First-principles data

Task: estimate the AM05 result for Ba$_3$PbNb$_2$O$_9$ [P6$_3$/mmc, #194] (under biaxial strain of +1% in the (0001) plane).
Answer: theoretical min. direct gap 2.861 eV

Q: What does PET-MAD-S 1.6 (machine-learned potential) give for ordered W$_{0.25}$Mo$_{0.75}$N [Fmm2, #42]?
A: The atomic volume is 10.1 A^3/atom.

Task: estimate the r²SCAN result for L10 FeNi [P4/mmm, #123] (uniaxially strained by -3% along [110], zero transverse strain).
Answer: magnetic moment per atom 1.73 μB/atom
When unstrained FeNi (alloy, Fm-3m) is measured, the saturation moment per atom is 1.64 μB (magnetic induction).

Task: estimate the LDA result for GaS [P63mc] (remark: doubtful).
Answer: average electron effective mass 0.43 m0

Q: What does AM05 give for MgSiAs2 [P3m1]?
A: The theoretical band gap E$_g$ is 0.00 eV.
Measurements on MgSiAs2 (I-42d) find a band gap of 1.83 eV.

Task: estimate the GGA-PBE result for hexagonal CsMgCl$_3$ (under biaxial strain of -1.2% in the (0001) plane) (remark: without LO-TO splitting).
Answer: top zone-centre optical mode 362 cm^-1

Q: What does GGA-PBEsol give for Bi2RuVO6 [P4/mmm] (at 8 GPa)?
A: The lattice parameter along the a axis is 5.384 Å, the cell parameter along the c axis is 3.922 Å, the density is 9.727 g/cm³, the average nearest-neighbor distance is 2.058 Å, the min. Bi–1NN distance is 2.692 Å and the longest center-to-vertex distance in the Bi coordination polyhedron is 2.733 Å.

Q: What does GGA-PBEsol give for CdMnS2 [Cm]?
A: The min. S–1NN distance is 2.354 Å and the longest center-to-vertex distance in the S coordination polyhedron is 2.522 Å.

Task: estimate the GGA-PBEsol result for Ga$_2$Al$_2$P$_3$Sb [Pm, #6].
Answer: lowest Γ-point phonon frequency excluding acoustic modes (imaginary reported as negative) 63.52 cm^-1

Task: estimate the GGA-PBEsol result for Hg$_6$Se$_3$TeS$_2$ [P2, #3].
Answer: average electron effective mass 0.30 m0

Task: estimate the GFN1-xTB (tight binding) result for CuPt-ordered In$_{0.5}$Ga$_{0.5}$P (under biaxial strain of +1.5% in the (0001) plane).
Answer: strain energy 4.532 meV per atom and average of the two in-plane principal stresses (tension taken as positive) 1.950 GPa

Task: estimate the GGA-PBEsol result for ordered Zr$_{0.5}$Hf$_{0.5}$O$_2$ [P2$_1$/c, #14].
Answer: lowest Γ-point phonon frequency excluding acoustic modes (imaginary reported as negative) 85.80 cm^-1

Q: What does GGA-PBEsol give for rhombohedral Al$_4$C$_3$ (under biaxial strain of +3% in the (11$\bar{2}$0) plane)?
A: The atomic volume is 12.0 A^3/atom.
Experiment gives unstrained Al4C3 (R-3m) a volume of 11.42 Å³/atom (diffraction).

Q: What does GGA-PBE give for cubic CsPbCl3 [Pm-3m]?
A: The density is 3.937 g/cm³, the average nearest-neighbor distance is 3.103 Å, the lattice parameter along the a axis is 5.732 Å and the mean Cl-site bond distance (CN = 2) is 2.866 Å.
Measurements on it find a density of 4.168 g/cm³ (cubic perovskite, 323 K, X-ray density) and a = 5.605 Å (perovskite, high-temperature form, above 47 C).

Task: estimate the GGA-PBEsol result for ZrHfMo4N6 [P-3m1].
Answer: lattice parameter along the a axis 2.893 Å, cell parameter along the c axis 17.23 Å, density 9.805 g/cm³, average nearest-neighbor distance 2.183 Å, min. Hf–1NN distance 2.244 Å and longest center-to-vertex distance in the Hf coordination polyhedron 2.244 Å

Q: What does GGA-PBE give for HfZrGe$_2$Si$_2$ [C2, #5]?
A: The atomic volume is 17.3 A^3/atom.